Simulation summary

GGA-PBEsol predicts that cubic NbPtGa [F4̄3m] (+1% uniaxial strain along [001]) has a calculated smallest valence-to-conduction band gap at the same k-point of 0.427 eV.
r2SCAN meta-GGA gives hexagonal RbAgTe [P6₃/mmc] a calculated smallest valence-to-conduction band gap at the same k-point of 0.888 eV.
DSH predicts that rhombohedral ordered Mg₀.₂₅Cd₀.₇₅S₀.₅Se₀.₅ [R3m] (-2% biaxial strain in the (0001) plane) has a calculated smallest valence-to-conduction band gap at the same k-point of 1.559 eV.
HLE17 gives rhombohedral BaTiF₆ [R3̄m] (+2.4% uniaxial strain along [11-20], other dimensions held) a calculated smallest valence-to-conduction band gap at the same k-point of 4.568 eV.
GGA-PBEsol predicts that tetragonal Al₄NP₂Sb [P4̄m2] (+1.6% biaxial strain in the (110) plane, other dimensions held) (remark: doubtful: the gap is so narrow that the bands may be crossed or inverted) has a calculated smallest valence-to-conduction band gap at the same k-point of 0.078 eV.
r2SCAN+D3(BJ)-ATM gives Ca2NI [P63/mmc] (+2% biaxial strain in the (10-10) plane) a calculated smallest valence-to-conduction band gap at the same k-point of 2.855 eV.
HSE06 hybrid DFT gives Al3PBi2 [P3m1] (on the lattice of Al3PSb2) a calculated smallest valence-to-conduction band gap at the same k-point of 0.263 eV.
B1WC predicts that chalcopyrite AgAlSe₂ [I4̄2d] has a calculated smallest valence-to-conduction band gap at the same k-point of 2.220 eV. Experiment gives AgAlSe2 (I-42d) a band gap of 2.55 eV.
N12-SX gives orthorhombic Li₂BaSnTe₂Se₂ [Fmm2] a calculated smallest valence-to-conduction band gap at the same k-point of 1.833 eV.
TASK gives 2H-SiC (+0.5% uniaxial strain along [11-20]) a calculated smallest valence-to-conduction band gap at the same k-point of 5.008 eV. In the lab, unstrained SiC (cubic, F-43m) shows a smallest direct gap of 6.0 eV (300 K).
optB86b-vdW predicts that monoclinic Au₂ZnSiSe₂S₂ [C2] (remark: doubtful: this method may have relaxed the cell to another structure than the given one) has a calculated smallest valence-to-conduction band gap at the same k-point of 1.624 eV.
SCAN+rVV10 gives CsRb2As [Fm-3m] a calculated smallest valence-to-conduction band gap at the same k-point of 1.417 eV.